Calculated properties

When RbInO2 (No. 61) is calculated with DFT (r2SCAN), the magnetization M is 0.0 μB per atom. When ordered TlGa0.5Al0.5Te2 (No. 121) is calculated with r²SCAN+rVV10, the magnetization M is 0.0 μB per atom. As measured, RhGe (Pnma) has a volume of 15.01 Å³/atom (diffraction). When RhGe (No. 221) is calculated with DFT (r2SCAN), the volume per atom is 14 Å³/atom. When RhAuSn2 (No. 12) is calculated with DFT (r2SCAN), the G is 38 GPa and the Young modulus is 102 GPa. When Ti2Nb11B11O48 (No. 5) is calculated with r²SCANh, the heat of formation is -2.8 eV per atom. We ran r²SCAN+rVV10 on Hg2PdAu2F18 (P-3) and found that its volume per atom is 14 Å³/atom. When the (101) surface plane of Zn3As2S2 (No. 141) is calculated with r²SCAN+rVV10, the WF is 4.9 eV. When Ac2SiF2 (P-3m1) is calculated with r²SCAN+rVV10, the heat of formation is -2.7 eV per atom. When Sr5La3Ru4Ta4O24 (P1) is calculated with DFT (r2SCAN) (remark: the magnetic order is undecided), the largest site-resolved magnetic moment is 0.18 μ_B, the saturation magnetization is 0.02 T, the abs((N_↑ − N_↓)/(N_↑ + N_↓)) at E_F is 97 % and the energy advantage of parallel spin alignment over the best alternative arrangement is 0.0 meV per magnetic atom. When KNa11Rh6F36 (No. 150) is calculated with DFT (r2SCAN), the mass density is 3.44 g cm⁻³, the formation energy with respect to competing phases is 20 meV/atom and the E_coh is 3.79 eV per atom. We ran DFT (r2SCAN) on KSnO(AsO4) (No. 33) and found that its ΔE for the lowest-energy site swap of two unlike atoms is 2.56 eV. When ZnBeTe2 (No. 33) (carriers: holes) is calculated with HSE06 with spin-orbit coupling where it matters, averaged at 300 K, over all directions, the direction-averaged hole mass from HSE06 is 0.43 mₑ. We ran DFT (r2SCAN) on Sc2WO6 (No. 136) and found that its mass density is 5.82 g cm⁻³, its formation energy with respect to competing phases is 9 meV/atom and its E_coh is 6.87 eV per atom. When Ni5Pt4 (No. 12) is calculated with DFT (r2SCAN) (remark: the magnetic order is undecided), the largest site-resolved magnetic moment is 1.07 μ_B, the abs((N_↑ − N_↓)/(N_↑ + N_↓)) at E_F is 52 % and the energy advantage of parallel spin alignment over the best alternative arrangement is 4.9 meV per magnetic atom. We ran the study of adsorption in HSE06 (starting from r²SCAN+rVV10's structures) on the (011) surface plane of TaVO4 (No. 18) and found that its H adsorption energy (HSE06) is 0.19 eV. When TiMnSb (Pnma) is calculated with DFT (r2SCAN), the magnetization M is 0.7 μB per atom. When the (01-14) surface plane of Ba2La4O3N3 (No. 164) is calculated with r²SCAN+rVV10, the surface formation energy is 0.7 J m-2. We ran DFT (r2SCAN) on LuNi (No. 62) and found that its square root of the Fermi-surface average of v_F² is 4.42 10⁵ m/s, its plasma energy along the a direction is 4.33 eV, its intraband plasma frequency for b-axis polarisation is 4.46 eV and its ω_p,c is 3.05 eV. We ran DFT (r2SCAN) on Ca2TiO4 (Fd-3m) and found that its G is 64 GPa and its Young modulus is 166 GPa. We ran DFT (r2SCAN) on Sc3ZrN4 (No. 65) and found that its heat of formation is -2.2 eV per atom. We ran hybrid DFT (HSE06) on Ba2O(O2) (No. 60) and found that its calculated energy gap is 4.0 eV. When LiZn2F5 (No. 63) is calculated with hybrid DFT (HSE06), the calculated energy gap is 6.6 eV. When Ag(BF4)F2 (No. 2) is calculated with r²SCAN+rVV10, the G is 11 GPa and the Young modulus is 28 GPa. We ran DFT (r2SCAN) on Li3Mg22ZrGe13 (No. 146) and found that its heat of formation is -0.4 eV per atom.